Simulation summary

Within DFT-PBEsol, Ba3Sc2O7 (I4/mmm) is found to have a volume of 15 Å³/atom.

ZrTi3Co2Ni2Ge4 (Pm) (at 1.5 GPa) was studied in DFT-HSE06, where its volume equals 14 Å³/atom.

NaCl-type tin monoselenide (+1.5% biaxial strain in the (111) plane) was studied in revM06, where its volume equals 28 Å³/atom. In experiments on unstrained SnSe (Fm-3m), the volume is 27.27 Å³/atom (diffraction).

C5H14ClN3 (P21/c) (at 4 GPa) was studied in PET-OMAD-S+D3(BJ) (machine-learned potential), where its volume equals 7 Å³/atom. As measured, C5H14ClN3 (P21/c) at ambient pressure has a volume of 8.91 Å³/atom (120 K, diffraction).

Ga2AsBi (I-42d) (at 3 GPa) was studied in SCAN, where its volume equals 26 Å³/atom.

Within DFT-PBEsol, W<sub>2</sub>MnRu<sub>3</sub> (P4/mmm, No. 123) (remark: not the ground state) is found to have a volume of 14 Å³/atom.

Within PET-MAD-S 1.6+D3(BJ) (machine-learned potential), arsenic(III) chloride (AsCl<sub>3</sub>) (R-3, No. 148) (at 6 GPa) is found to have a volume of 22 Å³/atom.

V<sub>3</sub>Al (P6<sub>3</sub>/mmc, No. 194) was studied in DFT-HSE06, where its volume equals 14 Å³/atom.

Pb<sub>2</sub>Hg<sub>2</sub>STe<sub>3</sub> (C2/m, No. 12) was studied in DFT-PBEsol, where its volume equals 28 Å³/atom.

Ba<sub>2</sub>Cu<sub>2</sub>ZnO<sub>2</sub>S<sub>2</sub> (I4/mmm, No. 139) was studied in DFT-HSE06, where its volume equals 17 Å³/atom.

Within DFT-r2SCAN, NiCu<sub>2</sub>Sn<sub>4</sub> (C2/m, No. 12) is found to have a volume of 19 Å³/atom.

Within DFT-HSE06, RuPd3Pt2Si3 (Amm2) is found to have a volume of 14 Å³/atom.

Mn<sub>4</sub>Si<sub>7</sub> (P-4c2, No. 116) was studied in PET-OMAD-S (machine-learned potential), where its volume equals 12 Å³/atom. When it is measured, the volume is 12.16 Å³/atom (diffraction).

Ca<sub>2</sub>MoO<sub>5</sub> (C2, No. 5) (-2.25% biaxial strain in the (001) plane) was studied in DFT-PBEsol, where its volume equals 14 Å³/atom.

Sc<sub>3</sub>InAlN<sub>5</sub> (R3m, No. 160) (+1.5% biaxial strain in the (10-10) plane) was studied in PET-MAD-S 1.6 (machine-learned potential), where its volume equals 11 Å³/atom.

Within DFT-PBEsol, IrGe4 (P3121) (+2% uniaxial strain along [11-20]) is found to have a volume of 17 Å³/atom.